PbCdSn2S4 (No. 12), -1.5% isotropic strain within the (100) plane
functional: DFT-PBEsol
remark: doubtful: the gap is so narrow that the bands may be inverted
electron effective mass m*: 0.23 m0

niobium phosphide (NbP) (No. 109), -3% axial strain along [110] at fixed cross-section
functional: PET-OMAD-S (machine-learned potential)
remark: without LO-TO splitting
ω_max(Γ): 421 cm^-1
experiment: unstrained NbP (I41md): highest zone-centre phonon = 391 cm⁻¹ (single crystal, Raman at room temperature)